First-principles data

the magnesium titanium oxide MgTiO3 (C2/m) was studied in MACE-MPA-0 (machine-learned potential), where its volume equals 12.0 Å³ per atom. Measurements on MgTiO3 (R-3) find a volume of 10.25 Å³/atom (diffraction).

Within MACE-MPA-0 (machine-learned potential), Al2Sc2InYN6 (C2) is found to have a volume of 11.3 Å³ per atom.

the silver indium iodide AgInI4 (P2/m) was studied in PBE+D3(BJ), where its volume equals 34.7 Å³ per atom.

valentinite (Sb2O3) was studied in DFT (PBEsol), where its volume equals 16.5 Å³ per atom. Experiment gives it a volume of 16.50 Å³/atom (diffraction).

the titanium niobium nitride Ti5NbN6 (C2/m) was studied in PET-MAD-S 1.6 (machine-learned potential), where its volume equals 9.7 Å³ per atom.

rock-salt PbSe (Fm-3m) was studied in rev-vdW-DF2, where its volume equals 29.4 Å³ per atom. As measured, it has a volume of 28.67 Å³/atom (298 K, diffraction).

Within DFT (PBE), CuRh (P4/mmm) is found to have a volume of 13.3 Å³ per atom.

Within rev-vdW-DF2, Sb2SeTe2 (Cm) is found to have a volume of 30.8 Å³ per atom. Experimentally, Sb2SeTe2 (R-3m) has a volume of 30.32 Å³/atom (302 K, diffraction).

Si3Ge (Fmm2) was studied in PET-MAD-S 1.6 (machine-learned potential), where its volume equals 21.9 Å³ per atom.

Within PET-OMAD-S (machine-learned potential), TiRuAgAl (F-43m) is found to have a volume of 14.7 Å³ per atom.

Within r²SCAN+rVV10, zinc-blende GeC (F-43m) is found to have a volume of 12.0 Å³ per atom.

the gallium aluminum oxide Ga3AlO6 (R3) was studied in DFT (PBE), where its volume equals 9.8 Å³ per atom.

Within PET-OMat-S+D3(BJ) (machine-learned potential), the indium gallium selenide InGaSe2 (R3m) is found to have a volume of 26.8 Å³ per atom.

the scandium indium nitride ScIn2N3 (Cmc2_1) was studied in PET-OMat-S (machine-learned potential), where its volume equals 15.6 Å³ per atom.

antiperovskite Ca3NSb was studied in PET-OMat-S+D3(BJ) (machine-learned potential), where its volume equals 22.2 Å³ per atom. When Ca3NSb (Pm-3m) is measured, the volume is 22.87 Å³/atom (diffraction).

Within DFT (PBE), the sodium chromium selenide NaCrSe2 (R-3m) is found to have a volume of 21.1 Å³ per atom. In experiments on it, the volume is 20.34 Å³/atom (4 K, diffraction).